{"formula": "HfS2", "sg": "Fd-3m", "xc": "evGW0", "theoretical band gap [eV]": 1.87, "observed": "HfS2 (1T, CdI2-type, P-3m1): band gap = 1.99 eV (300 K, optical absorption)"}
{"formula": "MoZr3Si4O16", "sg": "Pmm2, #25", "xc": "r²SCAN", "theoretical band gap [eV]": 1.34}
{"formula": "Na4PtOS2", "sg": "Pbam", "xc": "HSE06", "theoretical band gap [eV]": 2.22}
{"formula": "Zn2Cu2Th", "sg": "I4/mmm, #139", "xc": "r²SCAN", "theoretical band gap [eV]": 0.00}
{"formula": "Sn2TiZrO6", "sg": "R3, #146", "xc": "DD-r²SCANH with spin-orbit coupling", "theoretical band gap [eV]": 3.02}
{"formula": "Cs2K2PdTe2Cl2", "sg": "Pbam", "xc": "DD-r²SCANH with spin-orbit coupling", "theoretical band gap [eV]": 1.81}
{"formula": "PtRbCs5Te2", "sg": "Pnma, #62", "xc": "r²SCAN+rVV10", "theoretical band gap [eV]": 2.21}
{"formula": "HfPbO3", "sg": "R-3, #148", "xc": "HSE06", "theoretical band gap [eV]": 4.09, "observed": "HfPbO3 (perovskite, Pbam): band gap = 3.4 eV (optical measurement)"}
{"formula": "CaGeF6", "sg": "R-3, #148", "xc": "HSE06", "theoretical band gap [eV]": 8.99}
{"formula": "SnIn2O5", "sg": "Pnma, #62", "xc": "r²SCAN", "theoretical band gap [eV]": 1.60}
{"formula": "BiKO3", "sg": "R-3, #148", "xc": "HSE06", "theoretical band gap [eV]": 2.66, "observed": "BiKO3 (phase not stated): band gap = 2.04 eV"}
{"formula": "CuPd(HCO3)(NO3)3", "sg": "P21", "xc": "r²SCAN+U+rVV10", "theoretical band gap [eV]": 1.29}
{"formula": "ilmenite-type NbNaO3", "xc": "HSE06+D3", "theoretical band gap [eV]": 5.79, "observed": "NbNaO3 (Pbcm): band gap = 3.4 eV (approximate typical value)"}
{"formula": "Ti7HfN8", "sg": "Fm-3m, #225", "xc": "revTPSS", "theoretical band gap [eV]": 0.00}
{"formula": "LiCa3CoO6", "sg": "R-3c", "xc": "HSE06", "theoretical band gap [eV]": 1.80}
{"formula": "AlAgCl4", "sg": "Cmmm, #65", "xc": "r²SCAN", "theoretical band gap [eV]": 2.67}
{"formula": "CuNa15Si16O16N16", "sg": "P1, #1", "xc": "r²SCAN", "theoretical band gap [eV]": 3.44}
{"formula": "ZnMg2Cu3Cs3Te6", "sg": "Imm2, #44", "xc": "HSE06", "theoretical band gap [eV]": 2.18}
{"formula": "In4GaTe5", "sg": "Cmcm", "xc": "r²SCAN+rVV10", "theoretical band gap [eV]": 0.66}
{"formula": "Pa4Cu2O11", "sg": "C2/c, #15", "xc": "HSE06", "theoretical band gap [eV]": 3.48}
{"formula": "litharge (PbO)", "xc": "optB86b-vdW", "theoretical band gap [eV]": 1.30, "observed": "band gap = 1.92 eV (α-PbO litharge, tetragonal)"}
{"formula": "AcNbO4", "sg": "I-4", "xc": "HSE06", "theoretical band gap [eV]": 5.80}
{"formula": "LaCeTiO5", "sg": "P21/m", "xc": "HSE06", "theoretical band gap [eV]": 2.28}
{"formula": "TeO2", "sg": "P4_2/mbc, #135", "xc": "r²SCAN+rVV10", "theoretical band gap [eV]": 3.89, "observed": "TeO2 (amorphous): optical gap = 3.79 eV (bulk glass)"}